Computed values

We ran HSE06 on monoclinic Cd$_{4}$HgZnTe$_{6}$ [#8] and found that its calculated maximum gap around the Fermi energy is 1.206 eV and its calculated energy gap between occupied and unoccupied states is 1.206 eV. We ran PBEsol on an As-for-O substitution (As$_{O}$) in orthorhombic Ca$_{3}$SiO [#74] (1 of 6 replaced) and found that its calculated maximum gap around the Fermi energy is 0.234 eV and its calculated energy gap between occupied and unoccupied states is 0.000 eV. When undoped Ca3SiO (Imma) is measured, the band gap is 0.87 eV (powder, diffuse reflectance). We ran optB88-vdW on tetragonal Cd$_{3}$ZnTe$_{4}$ [#115] and found that its calculated maximum gap around the Fermi energy is 0.621 eV and its calculated energy gap between occupied and unoccupied states is 0.621 eV. We ran r2SCAN on a neutral Cu interstitial (Cu$_{i}$) in tetragonal HgZn$_{4}$Te$_{5}$ [#119] (supercell of 30 atoms) and found that its calculated maximum gap around the Fermi energy is 0.970 eV and its calculated energy gap between occupied and unoccupied states is 0.000 eV. When P substituting for N (next to 2 Ga, 3 Sc and 1 Y) in Y3Sc2GaN6 [Cm] (1 in 18) is calculated with PBEsol, the calculated maximum gap around the Fermi energy is 0.556 eV and the calculated energy gap between occupied and unoccupied states is 0.556 eV. When monoclinic TaS$_{4}$ [#15] is calculated with r²SCAN+D3(BJ)-ATM, the calculated maximum gap around the Fermi energy is 0.717 eV and the calculated energy gap between occupied and unoccupied states is 0.717 eV. When a neutral vacancy on the As sublattice (V$_{As}$) (site 1 of 4) in triclinic Ga$_{3}$BAs$_{4}$ [#1] (supercell of 32 atoms) is calculated with HSE06, the calculated maximum gap around the Fermi energy is 0.755 eV and the calculated energy gap between occupied and unoccupied states is 0.000 eV. When a neutral native N interstitial (N$_{i}$) in tetragonal Sc$_{2}$GaAlN$_{4}$ [#82] (supercell of 32 atoms) is calculated with HSE06 (remark: doubtful), the calculated maximum gap around the Fermi energy is 1.627 eV. When a neutral vacancy on the Al sublattice (V$_{Al}$) (site 2 of 2) in YAM (yttrium aluminium monoclinic) (supercell of 60 atoms) is calculated with CAM-B3LYP (remark: doubtful), the calculated maximum gap around the Fermi energy is 5.431 eV. We ran HSE06 on monoclinic In$_{2}$Ga$_{5}$As$_{6}$Sb [#8] and found that its calculated maximum gap around the Fermi energy is 0.320 eV and its calculated energy gap between occupied and unoccupied states is 0.320 eV. When a Ga-for-Zn substitution (Ga$_{Zn}$) (site 2 of 4) in orthorhombic BeZn$_{4}$Se$_{3}$Te$_{2}$ [#44] (1 of 12 replaced) is calculated with HSE06, the calculated maximum gap around the Fermi energy is 1.529 eV and the calculated energy gap between occupied and unoccupied states is 0.000 eV. We ran HSE06 on Ga2PSb [P1] and found that its calculated maximum gap around the Fermi energy is 0.826 eV and its calculated energy gap between occupied and unoccupied states is 0.826 eV. When a Sb-for-N substitution (Sb$_{N}$) (site 2 of 2) in phenacite-type trigermanium tetranitride (1 of 16 replaced) is calculated with AM05, the calculated maximum gap around the Fermi energy is 0.881 eV and the calculated energy gap between occupied and unoccupied states is 0.000 eV. We ran HSE06 on a sheet of Hf4ZrS8Te2 and found that its calculated maximum gap around the Fermi energy is 0.711 eV and its calculated energy gap between occupied and unoccupied states is 0.711 eV. When rhombohedral Sr$_{4}$IrO$_{6}$ [#167] is calculated with HSE06, the calculated maximum gap around the Fermi energy is 2.335 eV, the calculated energy gap between occupied and unoccupied states is 1.102 eV and the maximum site-projected spin moment is 0.698 μB. We ran MVS on a Sn-for-Ga substitution (Sn$_{Ga}$) (site 3 of 3) in rhombohedral Ga$_{7}$P$_{6}$As [#146] (1 of 14 replaced) and found that its calculated maximum gap around the Fermi energy is 2.060 eV and its calculated energy gap between occupied and unoccupied states is 0.000 eV. We ran r2SCAN on monoclinic Ga$_{5}$PAs$_{3}$Sb [#8] and found that its calculated maximum gap around the Fermi energy is 0.795 eV and its calculated energy gap between occupied and unoccupied states is 0.795 eV. We ran PBEsol on a Sb-for-Si substitution (Sb$_{Si}$) in orthorhombic dibarium silicate (1 of 4 replaced) and found that its calculated maximum gap around the Fermi energy is 1.935 eV and its calculated energy gap between occupied and unoccupied states is 0.423 eV. We ran PBEsol0 on a neutral vacancy on the Zn sublattice (V$_{Zn}$) (site 1 of 2) in orthorhombic MgZn$_{3}$O$_{4}$ [#63] (supercell of 32 atoms) and found that its calculated maximum gap around the Fermi energy is 2.354 eV, its calculated energy gap between occupied and unoccupied states is 0.874 eV, its total spin magnetic moment of the cell is 2 μB and its maximum site-projected spin moment is 0.586 μB. Experimentally, Mg0.25Zn0.75O (alloy, wurtzite, P63mc) has a band gap of 3.8 eV (film, 300 K, optical absorption). We ran MN15 on scheelite-type barium tungsten oxide and found that its calculated maximum gap around the Fermi energy is 8.166 eV and its calculated energy gap between occupied and unoccupied states is 8.166 eV. When a neutral Ge-on-Te antisite (site 8 of 8) in Ge2Bi3SbTe8 [P1] (28-atom cell) is calculated with N12-SX, the calculated maximum gap around the Fermi energy is 0.550 eV and the calculated energy gap between occupied and unoccupied states is 0.000 eV. We ran DD-RSH-CAM on an Au-for-Sn substitution (Au$_{Sn}$) in ilmenite zinc tin trioxide (1 of 8 replaced) and found that its calculated maximum gap around the Fermi energy is 3.703 eV, its calculated energy gap between occupied and unoccupied states is 3.703 eV, its total spin magnetic moment of the cell is 1 μB and its maximum site-projected spin moment is 0.374 μB. Experiment gives undoped ZnSnO3 (R-3) a band gap of 3.7 eV (powder, optical absorption). We ran optB88-vdW on alpha-elemental boron [#166] and found that its calculated maximum gap around the Fermi energy is 1.634 eV and its calculated energy gap between occupied and unoccupied states is 1.634 eV. Measurements on B (phase not stated) find a band gap of 1.55 eV (298 K). When a sheet of TeO3 is calculated with r2SCAN, the calculated maximum gap around the Fermi energy is 3.355 eV and the calculated energy gap between occupied and unoccupied states is 3.355 eV. When orthorhombic Ga$_{3}$Al$_{2}$B$_{3}$P$_{8}$ [#16] is calculated with HISS+SOC, the calculated maximum gap around the Fermi energy is 1.907 eV and the calculated energy gap between occupied and unoccupied states is 1.907 eV. We ran HSE06 on a Ga-for-Zn substitution (Ga$_{Zn}$) (site 2 of 3) in triclinic MgZnSe$_{2}$ [#1] (1 of 6 replaced) (remark: doubtful: a missing or small moment may come from starting with too little spin, or none) and found that its calculated maximum gap around the Fermi energy is 2.047 eV, its calculated energy gap between occupied and unoccupied states is 0.000 eV, its total spin magnetic moment of the cell is 0.000 μB and its maximum site-projected spin moment is 0.000 μB. When monoclinic TiSn$_{2}$S$_{2}$Se$_{4}$ [#8] is calculated with HSE06+D3(BJ), the calculated maximum gap around the Fermi energy is 0.712 eV and the calculated energy gap between occupied and unoccupied states is 0.712 eV. We ran TASK on orthorhombic Zn$_{3}$Ga$_{2}$Si$_{3}$N$_{8}$ [#35] and found that its calculated maximum gap around the Fermi energy is 1.351 eV and its calculated energy gap between occupied and unoccupied states is 1.351 eV. When a F-for-O substitution (F$_{O}$) (6-fold site) in monoclinic Li$_{3}$BiO$_{4}$ [#13] (4.17% F substitution) is calculated with HSE06, the calculated maximum gap around the Fermi energy is 1.407 eV, the calculated energy gap between occupied and unoccupied states is 1.142 eV, the total spin magnetic moment of the cell is 1 μB and the maximum site-projected spin moment is 0.238 μB. We ran LDA on monoclinic Y$_{2}$Sc$_{4}$InN$_{7}$ [#12] and found that its calculated maximum gap around the Fermi energy is 0.420 eV and its calculated energy gap between occupied and unoccupied states is 0.420 eV. When a neutral native In interstitial (In$_{i}$) in monoclinic In$_{4}$Se$_{3}$S [#6] (supercell of 32 atoms) is calculated with r²SCAN+rVV10, the calculated maximum gap around the Fermi energy is 0.778 eV and the calculated energy gap between occupied and unoccupied states is 0.000 eV. When a Bi-for-Zr substitution (Bi$_{Zr}$) in monoclinic zirconium trisulphide (ZrS$_{3}$) [#11] (1 of 8 replaced) is calculated with HSE06+D3(BJ), the calculated maximum gap around the Fermi energy is 1.241 eV, the calculated energy gap between occupied and unoccupied states is 0.303 eV, the total spin magnetic moment of the cell is 1 μB and the maximum site-projected spin moment is 0.144 μB. Experiment gives undoped ZrS3 (monoclinic, P21/m) an optical gap of 2.17 eV (single crystal, optical transmission).